Q: What does HSE06+BSE give for tetragonal SrMoO4?
A: The binding energy of the lowest direct exciton is 1.750 eV, the energy of the lowest bright exciton is 3.851 eV and the refractive index at 589 nm with excitons is 2.022.
As measured, it has a refractive index of 1.91 (at 589 nm).

Q: What does LDA (VWN) give for CaGeF6 (R-3, No. 148)?
A: The theoretical band gap is 6.18 eV.

Q: What does TASK give for Mg2AsN3 (Cmc21, No. 36)?
A: The theoretical band gap is 4.27 eV.

Task: estimate the DFT (PBEsol) result for CuAu-ordered GaAlN2 (P-4m2) (at 12 GPa).
Answer: hole mass (harmonic mean over directions) 0.556 m_e

Task: estimate the DFT (PBEsol) result for ZnN (F-43m) (on the lattice of CoN).
Answer: density of states within about 0.2 eV of the Fermi level 0.596 states/eV per atom and mean Fermi velocity 5.551 10⁵ m/s

Task: estimate the DFT-LDA result for SrCdZn2Si2 (P-3m1, No. 164).
Answer: density of states within about 0.2 eV of the Fermi level 0.234 states/eV per atom

Q: What does HSE06 hybrid DFT give for ordered Sn0.75Ge0.25O (Pm, No. 6)?
A: The theoretical band gap is 2.15 eV.

Q: What does DFT-LDA give for Ag3AuS2 (R-3m) (remark: doubtful: it relaxed to a cell whose proportions differ from the given one's by over 8%)?
A: The volume is 23.6 Å³/atom.
In experiments on Ag3AuS2 (P4132), the volume is 19.13 Å³/atom (diffraction).

Q: What does HSE06 hybrid DFT give for Sc3Ni2Zn (P4/mmm, No. 123)?
A: The density of states within about 0.2 eV of the Fermi level is 0.523 states/eV per atom.

Task: estimate the DFT (PBEsol) result for Ga4N2PAs (Pmm2).
Answer: theoretical band gap 0.00 eV

Task: estimate the PET-OMAD-S (machine-learned potential) result for Sn7Sb (I-42m, No. 121).
Answer: formation energy -0.02 eV/atom

Task: estimate the HSE06 hybrid DFT result for stannite Ag2ZnSnTe4.
Answer: theoretical band gap 0.46 eV

Task: estimate the r2SCAN meta-GGA result for BaPb2SnTe4 (P4/mmm, No. 123).
Answer: lowest optical phonon at the zone centre (negative if imaginary) -59.44 cm⁻¹

Task: estimate the r2SCAN+SOC result for L12 Ni3Fe (-1.2% biaxial strain in the (001) plane).
Answer: density of states within about 0.2 eV of the Fermi level 0.578 states/eV per atom, largest spin moment on one atom 3.161 μB and largest orbital moment on one atom, in size 0.047 μB
Measurements on unstrained Ni3Fe (Cu3Au type, Pm-3m) find an ordered moment of 2.97 μB (for Fe, ordered, neutron diffraction).

Q: What does r2SCAN meta-GGA give for ordered ScTe0.5Se0.5 (P-6m2, No. 187)?
A: The volume is 23.1 Å³/atom.

Q: What does optB88-vdW give for BaPtAu4 (Cmmm, No. 65) (at 1 GPa)?
A: The volume is 21.7 Å³/atom.